DFT results

* Hg₂MgSeTe₃Zn (Amm2): SCAN0 (remark: doubtful: it includes the strain energy of another functional's geometry) energy per atom referenced to the Pmm2 atomic arrangement -0.999 meV atom⁻¹
* ScAuSn5 (P4/mmm): DFT-PBEsol volume per atom 24.5 Å³ per atom
* K2Li4UO6 (P-3m1): DFT-PBEsol volume per atom 13.5 Å³ per atom; vs lab value: volume 13.64 Å³/atom (diffraction)
* Sc6As4TeS (C2/m), -1% uniaxial strain along [001]: HSEsol theoretical Eg 0.00 eV
* CuFe₄Hf₅ (P4/mmm): PET-OMat-S (machine-learned potential) K0 152 GPa
* NbS₆TaW (Cm): rev-vdW-DF2 (remark: doubtful) electronic DOS in a window of about ±0.2 eV centered on the Fermi energy 0.338 states/eV per atom
* CsF₆Os (R-3m): DFT (r2SCAN) (remark: doubtful: two programs disagree under PBEsol) average nearest-neighbor distance at the 6-coordinate Os site 1.900 Å
* CuF₂O₂PbSr (Cmcm): DFT-PBEsol volume per atom 14.5 Å³ per atom
* Co₄GeIn₃ (P4/mmm), at 10 GPa: DFT-PBEsol (remark: doubtful) electronic DOS in a window of about ±0.2 eV centered on the Fermi energy 0.591 states/eV per atom, highest spin moment of any atom 0.343 Bohr magnetons
* VCr2Mn3 (P4/mmm): SOGGA electronic DOS in a window of about ±0.2 eV centered on the Fermi energy 1.351 states/eV per atom
* MnAl2 (P4/mmm): DFT (r2SCAN) (remark: doubtful) volume per atom 16.3 Å³ per atom
* AgHfPd (I4mm): MACE-MPA-0 (machine-learned potential) E_form -0.48 eV per atom
* In₄SSe (P-3m1): optPBE-vdW volume per atom 27.9 Å³ per atom
* Cl₃FeRb (Pm-3m): DFT (r2SCAN) D_calc 3.428 g/cm3, ⟨dNN⟩ 2.670 Å, unit cell dimension a 4.932 Å, average nearest-neighbor distance at the 6-coordinate Fe site 2.466 Å
* CoGa₅U (P4/mmm), +2% uniaxial strain along [001]: DFT (r2SCAN) electronic DOS in a window of about ±0.2 eV centered on the Fermi energy 0.511 states/eV per atom, ΔE vs. the undeformed cell 3.582 meV atom⁻¹, σ_uniaxial (tensile > 0) 3.432 GPa
* F₅OTi₂ (Imm2): DFT (r2SCAN) electronic DOS in a window of about ±0.2 eV centered on the Fermi energy 0.355 states/eV per atom, electron spin polarization in an energy window around EF 99.43 %, highest spin moment of any atom 0.499 Bohr magnetons
* Bi₆GeTe₁₀ (R-3m), -2.4% biaxial strain in the (0001) plane: rev-vdW-DF2 volume per atom 33.1 Å³ per atom
* FeMo₃ (Pm-3n): HISS net magnetic moment μ 0.74 μB/atom
* BiSiTe₂Ti₂ (P-4m2): r2SCAN+D3(BJ) D_calc 7.700 g/cm3, ⟨dNN⟩ 2.873 Å, unit cell dimension a 3.943 Å, unit-cell parameter c 8.157 Å, average nearest-neighbor distance at the 8-coordinate Bi site 2.831 Å
* Ru₂Te₃ (R-3): SevenNet-0 (machine-learned potential) volume per atom 23.0 Å³ per atom
* AsClTe (P3m1): r2SCAN+D3(BJ) E_form -0.39 eV per atom
* AcHO (R-3m): hybrid DFT (HSE06) theoretical min. direct gap 4.863 eV
* hexagonal Si₂W, -1% uniaxial strain along [0001]: SCAN 50th-percentile optical transition energy 3.436 eV, ΔE vs. the undeformed cell 1.545 meV atom⁻¹, σ_uniaxial (tensile > 0) -3.738 GPa
* Ca₂GeSnZn₂ (P-6m2): DFT (r2SCAN) stiffness matrix element C33 56.18 GPa, stiffness matrix element C44 33.84 GPa, Poisson's ratio (Voigt–Reuss–Hill average) 0.201, speed of sound (longitudinal, polycrystalline) 4.604 km s⁻¹, isotropic aggregate VS 2.816 km s⁻¹, θD^el 323.6 K
* Ge₄MnNi (P4/mmm): PET-OMat-S (machine-learned potential) stiffness matrix element C44 37.86 GPa, Poisson's ratio (Voigt–Reuss–Hill average) 0.334, speed of sound (longitudinal, polycrystalline) 4.763 km s⁻¹, isotropic aggregate VS 2.376 km s⁻¹, θD^el 319.4 K
* Ge₄NbNi₄W₃ (Pm), +0.75% biaxial strain in the (001) plane: hybrid DFT (HSE06) volume per atom 13.6 Å³ per atom
* Ag₆Al₅Ti (Cmmm), +0.5% biaxial strain in the (001) plane: DFT-PBEsol electronic DOS in a window of about ±0.4 eV centered on the Fermi energy 0.443 states/eV per atom, ΔE vs. the undeformed cell 0.127 meV atom⁻¹, ⟨σ∥⟩ (tension positive) 0.068 GPa
* NbU₂ (P6/mmm): HSE03 volume per atom 18.8 Å³ per atom
* HfNTi₂ (Cmmm): DFT-PBEsol electronic DOS in a window of about ±0.2 eV centered on the Fermi energy 0.411 states/eV per atom, average vF 3.739 10⁵ m/s, shear modulus (VRH average) 97.70 GPa, Hill-averaged Young's modulus 242.8 GPa, Poisson's ratio (Voigt–Reuss–Hill average) 0.243, speed of sound (longitudinal, polycrystalline) 5.891 km s⁻¹
* In2Al3AsP4 (R3m): DFT (r2SCAN) E_form -0.55 eV per atom
* TaSn2S6 (R-3), +0.75% shear strain between [11-20] and [0001]: hybrid DFT (HSE06) theoretical Eg 0.00 eV
* AsB₃InSb₃ (Pmm2): DFT-PBEsol theoretical Eg 0.00 eV